DFT results

## rhombohedral InGa$_2$Al$_2$Sb$_5$ (R3m)
PET-OMat-S (machine-learned potential) results
bulk modulus: 43 GPa

## rhombohedral ScAl$_2$GaO$_6$ (R3)
SevenNet-0 (machine-learned potential) results
elastic constant C44: 89.30 GPa
highest zone-centre vibration of the computed cell: 670.6 cm⁻¹
energy of mixing from Al3GaO6 and Sc3GaO6 in the R3 structure: 29.85 meV/atom
Poisson's ratio (Hill average): 0.300
longitudinal speed of sound in a polycrystal: 8.611 km/s
transverse speed of sound in a polycrystal: 4.602 km/s

## rhombohedral InGa$_3$O$_6$ (R3)
B3LYP results
calculated widest gap near the Fermi level: 3.818 eV
calculated gap between filled and empty levels: 3.818 eV
experimental value: In0.5Ga1.5O3 (alloy, monoclinic beta-Ga2O3 type (dominant), C2/m): band gap = 4.55 eV (film)

## (100)-oriented orthorhombic NiGe surface, d$_{slab}$ = 10.6 Å
r2SCAN+rVV10 results
density of states within about 0.2 eV of the Fermi level: 0.423 states/eV per atom

## trigonal WSeTe (P$\bar{3}$m1), 2D form, 4L
LDA (VWN) results
calculated smallest direct gap: 1.319 eV

## (010)-oriented orthorhombic Sc$_3$Al$_2$N$_5$ surface (Immm), d$_{slab}$ = 6.6 Å
DFT-PBE results
electron affinity: 2.93 eV

## monoclinic Ga$_2$Al$_3$P$_5$ (Cm), neutral P vacancy (V$_{P}$) (site 4 of 5), 30-atom cell, chemical potentials of the pure elements
MACE-MPA-0 (machine-learned potential) results
defect formation energy: 3.16 eV

## (100)-oriented tetragonal CuMnAs surface (P4/nmm), d$_{slab}$ = 8.9 Å
DFT-PBEsol results
remark: not the ground state
mean distance to the nearest neighbour: 2.415 Å
distance between the film's outermost nuclei: 7.529 Å
shortest distance between two atoms: 2.354 Å